compound	symmetry	method	lattice constant a [Å]	b lattice parameter [Å]	c [Å]	expt.
Na2SiO3	Cmc21	r2SCAN0	10.462	6.032	4.764	a = 10.43, b = 6.02, c = 4.81 Å (diffraction, on the paper's own axes)